Simulation summary

GeSi₉ (No. 8), pressurized to 3 GPa / GGA-PBEsol (remark: doubtful) / me*: 0.26 m_e
eta-Hf3N2 (R-3m), +2% uniaxial strain along [0001] / MACE-MPA-0 (machine-learned potential) / strain energy: 4.870 meV atom⁻¹ / uniaxial stress σ (positive in tension): 5.546 GPa
ferruccite (NaBF₄) (No. 63) / PBE+D3(BJ) / volume: 12.1 Å³/atom; vs experimental value: volume 12.11 Å³/atom (diffraction)
Cd2SeTe (R3m), +2.4% biaxial strain in the (0001) plane, other dimensions held / GGA-PBE / strain energy: 10.10 meV atom⁻¹ / avg. in-plane stress (+ = tension): 1.940 GPa
Mg₆O₅S (No. 10), -0.75% [010] uniaxial strain / LDA (remark: doubtful) / orientationally averaged effective hole mass (harmonic average): 0.534 m_e
Mn₂PtNi₅ (No. 65) / MACE-MPA-0 (machine-learned potential) / volume: 12.2 Å³/atom
CuInO₂ (No. 99) / GGA-PBE / computed energy band gap: 0.00 eV
HfNbTi₂Si₄ (No. 47), pressurized to 5 GPa / RPBE / D(E) averaged from about 0.2 eV below to about 0.2 eV above EF: 0.549 states/eV per atom
La₃Mg (No. 221) / PET-MAD-S 1.6 (machine-learned potential) / volume: 33.0 Å³/atom
PbSiGe₂ (No. 115), P222 site ordering / optB88-vdW (remark: doubtful: it includes the strain energy of another functional's geometry) / ΔE relative to the P4̄m2 configuration: -0.089 meV atom⁻¹
PbGeCSi (No. 160), pressurized to 4 GPa / GGA-PBEsol / computed energy band gap: 0.00 eV
Mg₂HgZnO₄ (No. 99), P4mm site ordering, fraction of unlike pairs = 29% / GGA-PBE / computed energy band gap: 0.00 eV